Calculated properties

Calculations on orthorhombic Mg₂Co₃O₅ (Imm2, No. 44) with rigid-ion Morse (force field) yield a lowest optical phonon at the zone centre (negative if imaginary) of 75.11 cm⁻¹.
With GW (G0W0 from PBEsol), we obtain for Na3OCl (Pm-3m) a computed smallest direct gap of 4.134 eV.
Calculations on BiAlS3 (R3c) with PBEsol+D3 yield a volume of 20.6 Å³/atom.
With r²SCAN, we obtain for HfCo2PdSi4 (Pm) (-2.25% biaxial strain in the (010) plane) a density of states within about 0.2 eV of the Fermi level of 0.426 states/eV per atom, an energy relative to the unstrained cell of 10.25 meV/atom and a mean in-plane stress, positive in tension of -4.774 GPa.
Calculations on trigonal YScAlN₃ (P3m1, No. 156) (ε_[11̄00] = +1.2%, uniaxial) with LDA yield a mean transverse strain of -0.296 %.
Calculations on rutile-type CaBr₂ (P4₂/mnm, No. 136) (ε_[110] = -2%, uniaxial) with GGA-PBEsol yield a volume of 32.4 Å³/atom. In experiments on unstrained CaBr2 (Pnnm), the volume is 32.74 Å³/atom (diffraction).
Calculations on ScB7N8 (Amm2) with vdW-DF2 yield a volume of 10.4 Å³/atom.
Calculations on monoclinic Tl₆AsSbO₆ (Cm, No. 8) (under 3 GPa) with GGA-PBE yield a lattice constant a of 6.633 Å, a lattice constant b of 8.572 Å, a lattice constant c of 10.08 Å, a density of 8.973 g/cm³, a mean distance to the nearest neighbour of 2.204 Å and a shortest distance from O to its first shell of neighbours of 1.811 Å.
With r2SCAN+D3(BJ), we obtain for BiTeCl (P63mc) (+0.75% uniaxial strain along [0001]) a lattice constant a of 4.257 Å, a lattice constant c of 12.73 Å, a density of 6.184 g/cm³, a mean distance to the nearest neighbour of 2.987 Å, a shortest distance from Bi to its first shell of neighbours of 2.974 Å and a longest distance from Bi to its first shell of neighbours of 3.013 Å. Experiment gives BiTeCl (hexagonal layered low-pressure phase, P63mc) a = 4.245, c = 12.399 Å (single crystal, single-crystal XRD).
With PW91, we obtain for cubic MgLu₂S₄ (Fd3̄m, No. 227) (Fd-3m input geometry) an energy relative to the I41/amd structure of 0.000 meV/atom.
With LDA, we obtain for NbIrSi (Pnma) a computed band gap of 0.00 eV.
Calculations on rhombohedral ZnRuP₂ (R3m, No. 160) ((0001) in-plane biaxial strain of +1.6%) with AM05 yield a density of states within about 0.2 eV of the Fermi level of 0.783 states/eV per atom and a mean Fermi velocity of 3.438 10⁵ m/s.